First-principles data

Formula & Space group & System & experimental value & Functional & Calculated band gap [eV] \\
\hline
Cu5Ni(010) slab & C2/m & 11.3 Å thick film & - & DFT (LDA) & 0.00 \\
C & R-3m & freestanding sheet, 2 ML & C (graphene, P6/mmm): band gap = 0.26 eV (film, epitaxial monolayer on SiC, substrate-induced gap) & SCC-DFTB+LJ (tight binding) & 0.00 \\
orthorhombic TaLaO4(010) slab & - & 22.5 Å thick film & - & vdW-DF-C09 & 3.17 \\
W3MoTe2Se6 & Pm & - & - & PBE+D3(BJ) & 0.00 \\
marcasite-type RuSb2(100) slab & Pnnm & 9.0 Å thick film & bulk RuSb2 (Pnnm): band gap = 0.3 eV (powder, 300 K, thermal activation of conductivity) & DFT-HSE06 & 0.00 \\
CsCNO & Pnma & - & - & HSE06@PBE & 5.88 \\
RbKAl2F8 & Cmmm & - & - & MS2 & 7.65 \\
ordered Mg0.5Hg0.25Zn0.25Te & R3m & - & - & DFT-PBE & 0.57 \\
rutile GeO2 & P42/mnm & (001) surface, 7.2 Å film & bulk GeO2 (rutile, P42/mnm): band gap = 4.68 eV (10 K, optical absorption) & HSE06@PBE & 2.23 \\
Ba2Te3(110) slab & I4_1md & 9.4 Å thick film & - & WC & 0.75 \\
ZnGeN2 & R-3m & - & ZnGeN2 (Pna21): band gap = 3.2 eV & HSE06@PBE & 1.85 \\
Ga4AlAs4Sb & Cm & - & - & r2SCAN+rVV10 & 0.82 \\